{"formula": "Mg₂Ga₅", "sg": "I4/mmm", "xc": "linear response in r²SCAN", "electron-phonon coupling λ in r2SCAN": 0.36}
{"formula": "K₃SbSe₃ (100)", "sg": "P2₁3", "xc": "r²SCAN+rVV10", "ionization potential [eV]": 4.31}
{"formula": "Pb₂V₃O₉", "sg": "Cc", "xc": "r²SCAN+U", "lowest optical vibration [cm⁻¹]": 2}
{"formula": "InGa₃O₆", "sg": "Cm", "xc": "r²SCANh", "computed band gap [eV]": 3.24, "experiment": "In0.5Ga1.5O3 (alloy, monoclinic beta-Ga2O3 type (dominant), C2/m): band gap = 4.55 eV (film)"}